First-principles data

1. Pb2ZrTiO6 in P4mm, -2.4% biaxial strain in the (110) plane: PBEsol a-axis lattice constant 5.613 angstrom, unit-cell parameter c 4.169 angstrom, ρ 8.218 g cm⁻³, mean NN distance 2.030 angstrom, shortest Zr–X distance (X in the first shell) 1.973 angstrom, longest Zr bond length in the first coordination shell 2.196 angstrom
2. Cu2V2O7 in C2/m: PBE average volume per atom 15.6 Å³ per atom; vs expt.: Cu2V2O7 (Fdd2): volume 12.71 Å³/atom (diffraction)
3. Cd3CSe in Pmmm: MACE-MPA-0 (machine-learned potential) (remark: doubtful: it relaxed to a cell whose proportions differ from the given one's by over 8%) B0 50 GPa
4. SiO2 in P6222, +3% biaxial strain in the (0001) plane: MACE-MPA-0+D3(BJ) (machine-learned potential) strain energy per atom 10.96 meV per atom, mean in-plane stress σ∥ (positive = tensile) 4.195 GPa
5. orthorhombic CoNiGeSi in Pmc2₁, No. 26, uniaxially strained by -0.75% along [010]: PBEsol a-axis lattice constant 3.239 angstrom, lattice parameter b 5.777 angstrom, unit-cell parameter c 5.227 angstrom, ρ 7.413 g cm⁻³, mean NN distance 2.281 angstrom, shortest Ni–X distance (X in the first shell) 2.268 angstrom
6. Mn2CoNiGe2 in P-6m2, -0.5% biaxial strain in the (0001) plane: PBEsol electronic DOS in a window of about ±0.2 eV centered on the Fermi energy 0.778 states/eV per atom, spin polarization around the Fermi energy -17.26 %, largest local magnetic moment (spin contribution) 2.443 μB, strain energy per atom 0.984 meV per atom, mean in-plane stress σ∥ (positive = tensile) -2.194 GPa
7. zinc-blende InAs in F-43m: PET-MAD-S 1.6 (machine-learned potential) formation energy -0.38 eV atom⁻¹; vs expt.: formation enthalpy -58.601 kJ/mol, or -0.30368 eV/atom (298 K)
8. hexagonal CuGe in P6/mmm, No. 191: PET-OMat-S (machine-learned potential) average volume per atom 16.1 Å³ per atom
9. rhombohedral Sc₄IrCuZn₂ in R3̄m, No. 166, same cell size and shape as Lu₄IrCuZn₂: optB88-vdW electronic DOS in a window of about ±0.2 eV centered on the Fermi energy 0.629 states/eV per atom
10. cubic LaAlO3 in Pm-3m, -3% biaxial strain in the (110) plane: PBEsol average volume per atom 10.3 Å³ per atom; vs expt.: unstrained LaAlO3 (Pm-3m): volume 11.11 Å³/atom (diffraction)
11. hexagonal BeSc₂P₂S in P6̄m2, No. 187: HSE06 computed smallest direct gap 1.964 eV
12. rhombohedral RhPt in R3̄m, No. 166, (0001) plane strained biaxially by -1.6%: PBEsol (remark: doubtful) strain energy per atom 12.77 meV per atom